{"compound": "ordered Ga0.6Al0.4P0.4Sb0.6", "space_group": "Cm", "system": "on the lattice of Ga3Al2As2Sb3", "method": "DFT (PBEsol)", "calculated smallest direct gap [eV]": 0.178}
{"compound": "β-trisilicon tetranitride", "space_group": "P63/m", "system": "-0.5% uniaxial strain along [0001]", "method": "PBE0@PBE", "calculated smallest direct gap [eV]": 6.747, "lab value": "unstrained Si3N4 (cubic spinel, Fd-3m): band gap = 4.8 eV (powder, soft X-ray absorption and emission spectroscopy)"}
{"compound": "CsTlCl3", "space_group": "Fm-3m", "method": "DFT (PBE)", "calculated smallest direct gap [eV]": 1.593}
{"compound": "ordered In0.5Ga0.5S0.25Se0.75", "space_group": "P3m1", "method": "GW (G0W0@PBE)", "calculated smallest direct gap [eV]": 1.434}
{"compound": "ordered Ge0.5Si2.5N4", "space_group": "I-4", "method": "revPBE", "calculated smallest direct gap [eV]": 3.573}
{"compound": "tin(IV) nitride", "space_group": "P31c", "system": "-1.2% uniaxial strain along [1-100]", "method": "DFT (r2SCAN)", "calculated smallest direct gap [eV]": 0.762, "lab value": "unstrained Sn3N4 (γ, spinel, Fd-3m): band gap = 1.55 eV"}
{"compound": "MoSSe", "space_group": "P3m1", "method": "GFN1-xTB (tight binding)", "remark": "doubtful: it relaxed to a cell whose proportions differ from the given one's by over 8%", "calculated smallest direct gap [eV]": 0.516}
{"compound": "wurtzite gallium(III) arsenide", "method": "DFT (LDA)", "calculated smallest direct gap [eV]": 0.460, "lab value": "GaAs (zincblende, F-43m): band gap = 1.43 eV"}